DFT-PBE run on inverse spinel magnesium orthostannate (Imma, #74) finished: computed smallest direct gap = 2.800 eV
DFT (LDA) run on GaAl3P3As (R3m), +1.2% uniaxial strain along [0001] finished: hole mass (harmonic mean over directions) = 0.290 m_e, energy relative to the unstrained cell = 1.337 meV/atom, uniaxial stress, positive in tension = 1.786 GPa
PBE0@PBE run on InGaS₃ (C2/m, #12), (100) plane strained biaxially by -1% finished: computed band gap = 2.35 eV [observed: unstrained InGaS3 (P61): band gap = 2.73 eV (imaging spectroscopic ellipsometry)]
LAK run on SrPbHf₂O₆ (Pmm2, #25) (remark: doubtful) finished: hole mass (harmonic mean over directions) = 1.755 m_e
DFT-r2SCAN run on In₂GaN₂As (Imm2, #44) finished: computed band gap = 0.00 eV
PBE+D3(BJ) run on ordered SnS₀.₅Se₁.₅ (P3̄m1, #164), (0001) plane strained biaxially by +3% finished: energy relative to the unstrained cell = 14.96 meV/atom, mean in-plane stress, positive in tension = 3.076 GPa
DFT-PBEsol run on HfSi5N8 (Pm), +3.6% biaxial strain in the (001) plane finished: hole mass (harmonic mean over directions) = 1.093 m_e, energy relative to the unstrained cell = 31.02 meV/atom, mean in-plane stress, positive in tension = 11.83 GPa
DFT-PBE run on KLaTi₂O₆ (Fm3̄m, #225), using the KLaHf₂O₆ cell parameters finished: bulk modulus = 87 GPa
MACE-MPA-0 (machine-learned potential) run on In₂PbHfO₄ (P3̄m1, #164) finished: energy of formation = -1.79 eV per atom
spline MEAM (force field) run on R8 silicon (R3̄, #148), (0001) plane strained biaxially by +2% (remark: doubtful: this method may have relaxed the cell to another structure than the given one; without LO-TO splitting) finished: top optical phonon = 534 cm⁻¹ [observed: unstrained Si (Fd-3m): highest zone-centre phonon = 520.9 cm⁻¹ (Raman)]
DFT (LDA) run on TaTi₃Si₄ (Pmmm, #47), (001) plane strained biaxially by +0.8% finished: volume = 14.3 Å³ per atom
DFT-PBEsol run on PZO (PbZrO₃) (I4/m, #87) finished: density = 6.798 g/cm³, mean distance to the nearest neighbour = 2.023 Å, lattice constant a = 13.07 Å, lattice constant c = 3.962 Å, mean distance from the Zr site to its 4 nearest neighbours = 2.010 Å [observed: PbZrO3 (Pbam): density = 8.3 g/cm³]